Crystal, Symmetry, System, Theory, Formation energy [eV/atom], experiment
RbCuCoF7, No. 7, -, r²SCAN+U, -2.18, -
KHfS2, R-3m, no spin, r²SCAN, -1.69, -
LiScSi, No. 216, -, GGA-PBE, -0.39, -
LaNi2Si2, I4/mmm, -, r²SCAN, -0.78, -
AgTe3I, No. 28, -, r²SCAN+rVV10, -0.04, -
CeRh2Al5, Immm, -, GGA-PBE, -0.73, -
CuTiSbTe2, No. 164, -, r²SCAN+D4, -0.39, -
Cs4Mn3Cl12, Im-3m, -, r²SCAN+U, -1.82, -
Na3FeN2, No. 136, -, r²SCAN, 0.04, -
lead hafnate, No. 62, -, r²SCAN+rVV10, -2.77, -
Ta3MoS8, R3m, -, r²SCAN+rVV10, -1.15, -
Na2Ag2F9, No. 8, -, r²SCAN, -1.68, -
"manganese(II,III) oxide", No. 65, -, r²SCAN, -1.96, Mn3O4 (I41/amd): formation enthalpy = -1387 kJ/mol (298 K)
Cs2PdF4, No. 136, -, r²SCAN+rVV10, -2.39, -
Li2MnSe2, Ibam, -, r²SCAN+rVV10, -1.17, -
ScCo2P, No. 225, -, r²SCAN+rVV10, -0.51, -
Ag5(AsO4)2, No. 81, -, r²SCAN, -0.74, -
La3V4O12, No. 25, -, GGA-PBE, -2.85, -
lanthanum cobaltite, No. 6, -, HSE, -2.33, "LaCoO3 (R-3c): formation enthalpy = -1232 kJ/mol (powder, 298.15 K, acid solution calorimetry)"
Li4MgN2, No. 160, -, r²SCAN, -0.57, -
MnV3O6, No. 1, -, r²SCAN+U, -2.40, -
MnNiIn, No. 194, -, r²SCAN, -0.14, -
TiClF3, No. 12, -, r²SCAN+rVV10, -3.22, -
CsCa4Bi3, P4/mmm, -, r²SCAN+rVV10, -0.88, -
CsNiClF2, No. 40, -, r²SCAN+U+rVV10, -2.24, -
Ca3BiCl3, No. 221, -, GGA-PBE, -1.81, -
LaTaN3, No. 14, -, r²SCANh, -1.39, -
IrTeI, No. 59, -, r²SCAN+D4, -0.23, -
Li3YBi2, No. 122, -, r²SCAN, -0.71, -
Pb2MgF6, No. 136, -, HSE, -2.76, -
LiBeVO4, No. 24, -, r²SCAN+U, -2.55, -
strontium nickel niobate, No. 164, -, r²SCAN+U, -3.04, -